Within GGA-PBEsol, a neutral native S interstitial in Cu3CaS3 (R-3) (28-atom cell, from the pure elements) is found to have an energy of formation of 1.20 eV.

Within GGA-PBEsol, a Sb-for-Sn substitution (site 1 of 4) in Sn2Si3 (Cm) (1 in 12) is found to have a DOS within ~0.4 eV of EF of 0.200 states/eV per atom.

Within r²SCAN, Al3Zr2 (Fdd2) is found to have a ΔHf of -0.58 eV/atom. Measurements on it find a formation enthalpy of -298 kJ/mol (orthorhombic Al3Zr2 type (oF40), 298 K, solution calorimetry in liquid Al).

a Ni2Nb2GeSi(110) slab (Pmc2_1) (9.8 Å film) was studied in HSE12s, where its work function φ equals 3.53 eV.

Within MGGAC, an As-for-Te substitution (site 1 of 4) in Zr2HfSe2Te4 (P1) (1 in 16) is found to have a DOS within ~0.4 eV of EF of 0.150 states/eV per atom.

The (010) surface of ZnSnO3 (Pnc2) (15.6 Å film) was studied in mBEEF, where its ionization potential (IP) equals 6.31 eV.

Mg4CdHg5Te10 (C2) was studied in vdW-DF-cx (remark: doubtful: it includes the strain energy of another functional's geometry), where its ΔHf equals -0.42 eV/atom.

Within r2SCAN+SOC, Sb substituting for Pd in PdIn (Pm-3m) (1 in 16) is found to have a ΔE_sub of 2.99 eV.

a Ta2TiGe2(100) slab (P4/mbm) (10.1 Å film) was studied in HSE (remark: doubtful: it includes the strain energy of another functional's geometry), where its surface energy σ equals 2.66 J/m2.

Within r²SCAN, an InAgSr(10-10) slab (P-62m) (13.5 Å film) is found to have a work function φ of 2.58 eV.

an IrBa6O2(010) slab (C2/m) (6.5 Å film) was studied in GGA-PBEsol, where its work function φ equals 2.12 eV.

Within MACE-MPA-0 (machine-learned potential), Y3PtGa3Sn2 (P-62m) is found to have an average volume per atom of 22.6 A^3/atom.

Within GGA-PBEsol, the (11-20) surface of Mn3Co3Si2 (R3m) (7.9 Å film) (remark: doubtful: the cells may be in different spin or electronic states, so their differences needn't come from the stated change) is found to have a work function φ of 4.86 eV.

CaMg4Pd2 (P42/mnm) was studied in MACE-MPA-0 (machine-learned potential), where its bulk modulus B0 equals 52 GPa.

Within HSE, a CsIF(110) slab (I4/mmm) (9.3 Å film) is found to have a surface energy σ of 0.05 J/m2.

Mg2C3 (Pnnm) was studied in evGW@r2SCAN, where its calculated widest gap in the density of states around EF equals 3.246 eV and its calculated energy of the lowest unoccupied state relative to the highest occupied state equals 3.246 eV.

Within r²SCAN, a Cs-for-K substitution in potassium metathioborate (R-3c) (1 in 6) is found to have a ΔE_sub of 0.03 eV.

Within r²SCAN, the (100) surface of FrK2NbO4 (I-42m) (16.2 Å film) is found to have an electron affinity χ of 1.98 eV.

SrIr2O6 (P-31m) was studied in r2SCAN-L, where its DOS within ~0.4 eV of EF equals 0.647 states/eV per atom, its spin polarization ratio near the Fermi energy equals 6.89 % and its highest spin magnetic moment among all atomic sites equals 0.526 μ_B.

a Zn2MgTe3(100) slab (I-4m2) (4.4 Å film) was studied in HSE, where its ionization potential (IP) equals 6.08 eV.

Within HSE03, a CdBeO2(110) slab (I-42d) (8.2 Å film) is found to have a calculated bandgap of 2.87 eV.

A neutral Ag-on-Sn antisite defect in SnAg2SiTe4 (Fmm2) (32-atom cell, from the pure elements) was studied in HSE (remark: doubtful: it includes the strain energy of another functional's geometry), where its energy of formation equals 0.32 eV.

AlGa7SiAs7 (P1) (far pair) was studied in r2SCAN+D3(BJ)-ATM (remark: doubtful: the cells may differ in a second way, such as a distortion that only some of them made, so their differences needn't come from the stated change), where its pair interaction energy (negative = attractive) equals 0.171 eV.

A Ge-for-Sn substitution (site 1 of 2) in Sn2CaSrTe4 (P2/m) (1 in 8) was studied in HSE, where its calculated widest gap in the density of states around EF equals 1.589 eV and its calculated energy of the lowest unoccupied state relative to the highest occupied state equals 1.589 eV.